Ga4Se3S in P3m1 by PBE+D3(BJ) => lattice parameter a 3.738 Å, c 15.85 Å, density 4.745 g/cm^3, average nearest-neighbor distance ⟨dNN⟩ 2.445 Å
Sb₂S₃ in R3̄m, +1% isotropic strain within the (0001) plane by PBE+D3(BJ) => lattice parameter a 3.917 Å, c 26.89 Å, density 4.734 g/cm^3, average nearest-neighbor distance ⟨dNN⟩ 2.714 Å, smallest first-neighbour distance of antimony 2.673 Å, longest Sb–X distance (X = first-shell neighbor) 2.877 Å [measured: unstrained Sb2S3 (stibnite, Pnma): density 4.6276 g/cm³ (298 K, X-ray diffraction)]
Sr2Hf2Pb2Bi in Cc by PBE => lattice parameter a 10.49 Å, lattice constant b 14.47 Å, c 6.440 Å, density 8.910 g/cm^3, average nearest-neighbor distance ⟨dNN⟩ 3.057 Å, conventional unit cell angle β 118.2 deg
MoCrNi2 in P4/mmm, -2.4% biaxial strain in the (001) plane by PBE (remark: doubtful) => lattice parameter a 2.490 Å, c 7.692 Å, density 9.241 g/cm^3, average nearest-neighbor distance ⟨dNN⟩ 2.490 Å, smallest first-neighbour distance of molybdenum 2.490 Å, longest Mo–X distance (X = first-shell neighbor) 2.707 Å
NbWMo in P3m1, at p = 2 GPa by r2SCAN => lattice parameter a 4.514 Å, c 2.770 Å, density 12.66 g/cm^3, average nearest-neighbor distance ⟨dNN⟩ 2.757 Å, smallest first-neighbour distance of molybdenum 2.755 Å, longest Mo–X distance (X = first-shell neighbor) 2.770 Å
AlTiGeN in P6̄m2, at p = 1.5 GPa by rev-vdW-DF2 => lattice parameter a 3.067 Å, c 15.60 Å, density 4.220 g/cm^3, average nearest-neighbor distance ⟨dNN⟩ 2.353 Å, smallest first-neighbour distance of titanium 1.911 Å, longest Ti–X distance (X = first-shell neighbor) 1.911 Å
PtNiSi₂ in Pmn2₁ by PBE => lattice parameter a 3.521 Å, lattice constant b 5.402 Å, c 5.837 Å, density 9.271 g/cm^3, average nearest-neighbor distance ⟨dNN⟩ 2.367 Å, smallest first-neighbour distance of nickel 2.372 Å
C49 ZrSi₂, +3.6% isotropic strain within the (001) plane by PBE => lattice parameter a 3.838 Å, lattice constant b 15.33 Å, c 3.608 Å, density 4.611 g/cm^3, average nearest-neighbor distance ⟨dNN⟩ 2.605 Å, smallest first-neighbour distance of zirconium 2.762 Å [measured: ZrSi2 (Cmcm): a = 3.698, b = 14.761, c = 3.665 Å (X-ray powder diffraction, on the paper's own axes); unstrained ZrSi2 (orthorhombic, Cmcm): density 4880 kg/m³]
In₄SbAs₂P in P4̄2m, -2% isotropic strain within the (110) plane by PBEsol => lattice parameter a 6.144 Å, c 6.008 Å, density 5.580 g/cm^3, average nearest-neighbor distance ⟨dNN⟩ 2.600 Å, smallest first-neighbour distance of arsenic 2.622 Å, longest As–X distance (X = first-shell neighbor) 2.641 Å
beta-cristobalite SiO2 in I-42d, +1.5% biaxial strain in the (001) plane by PBE => lattice parameter a 5.117 Å, c 7.345 Å, density 2.075 g/cm^3, average nearest-neighbor distance ⟨dNN⟩ 1.625 Å, smallest first-neighbour distance of silicon 1.625 Å, longest Si–X distance (X = first-shell neighbor) 1.625 Å [measured: unstrained SiO2 (amorphous, fused quartz glass): density 2.2 g/cm³ (293 K); unstrained SiO2 (β-cristobalite, I-42d): a = 5.07, c = 7.17 Å]
Na₂Mn₂O₃F₂ in C2/m by PBE+U => lattice parameter a 12.07 Å, lattice constant b 8.288 Å, c 5.820 Å, conventional unit cell angle β 91.00 deg
Pt₅TlSi in P4/mmm, +1.5% isotropic strain within the (001) plane by PBEsol => lattice parameter a 4.018 Å, c 7.035 Å, density 17.66 g/cm^3, average nearest-neighbor distance ⟨dNN⟩ 2.568 Å, smallest first-neighbour distance of silicon 2.459 Å, longest Si–X distance (X = first-shell neighbor) 2.459 Å
MgZnFe₄O₈ in R3m by PBE+U => lattice parameter a 6.011 Å, c 14.72 Å
Sr₃Mn₂MoO₉ in P6₃/mmc by PBE+U => lattice parameter a 5.648 Å, c 14.09 Å
WAlN₂ in P3m1, -1.2% isotropic strain within the (0001) plane by r2SCAN => lattice parameter a 2.942 Å, c 5.812 Å, density 9.101 g/cm^3, average nearest-neighbor distance ⟨dNN⟩ 1.888 Å, smallest first-neighbour distance of aluminum 1.827 Å, longest Al–X distance (X = first-shell neighbor) 1.863 Å
Cu₆ZnBi in Pmm2, -1% isotropic strain within the (010) plane by r2SCAN => lattice parameter a 4.166 Å, lattice constant b 5.854 Å, c 4.558 Å, density 9.795 g/cm^3, average nearest-neighbor distance ⟨dNN⟩ 2.548 Å, smallest first-neighbour distance of copper 2.459 Å
Pb₂HfGeN₄ in Cm, uniaxial strain ∥ [100]: +3% by PBE => lattice parameter a 10.06 Å, lattice constant b 5.969 Å, c 5.452 Å, density 8.779 g/cm^3, average nearest-neighbor distance ⟨dNN⟩ 2.037 Å, smallest first-neighbour distance of hafnium 2.031 Å
Pb₂ZrNbO₆ in P4/mmm by PBEsol => lattice parameter a 4.090 Å, c 8.189 Å, density 8.419 g/cm^3, average nearest-neighbor distance ⟨dNN⟩ 2.198 Å, smallest first-neighbour distance of niobium 1.996 Å, longest Nb–X distance (X = first-shell neighbor) 2.045 Å
Li₄Fe₄As₃Bi in P4mm by PBEsol => lattice parameter a 5.403 Å, c 6.216 Å, density 6.267 g/cm^3, average nearest-neighbor distance ⟨dNN⟩ 2.479 Å, smallest first-neighbour distance of bismuth 2.568 Å, longest Bi–X distance (X = first-shell neighbor) 2.754 Å
Sr₂ZnReO₆ in Fm3̄m by PBE => lattice parameter a 8.026 Å, density 6.718 g/cm^3, average nearest-neighbor distance ⟨dNN⟩ 2.129 Å
Rb₃PtVO₄ in Cmcm by PBE+U => lattice parameter a 6.483 Å, lattice constant b 10.22 Å, c 11.03 Å
Tl₃CeF₆ in Fm3̄m, at p = 2 GPa by PBEsol => lattice parameter a 9.486 Å, density 6.749 g/cm^3, average nearest-neighbor distance ⟨dNN⟩ 2.470 Å, smallest first-neighbour distance of cerium 2.207 Å, longest Ce–X distance (X = first-shell neighbor) 2.207 Å, relative volume change -5.294 %
TaNb₂N₃ in Pmn2₁, +1.6% isotropic strain within the (001) plane by r2SCAN => lattice parameter a 2.996 Å, lattice constant b 8.782 Å, c 5.064 Å, density 10.19 g/cm^3, average nearest-neighbor distance ⟨dNN⟩ 2.231 Å, smallest first-neighbour distance of niobium 2.232 Å
Zr2InC MAX phase in P63/mmc, +2% biaxial strain in the (0001) plane by r2SCAN => lattice parameter a 3.429 Å, c 14.89 Å, density 6.775 g/cm^3, average nearest-neighbor distance ⟨dNN⟩ 2.542 Å, smallest first-neighbour distance of indium 3.189 Å, longest In–X distance (X = first-shell neighbor) 3.429 Å [measured: unstrained Zr2InC (P63/mmc): a = 3.349 Å (powder, X-ray diffraction), density 7.1 g/cm³]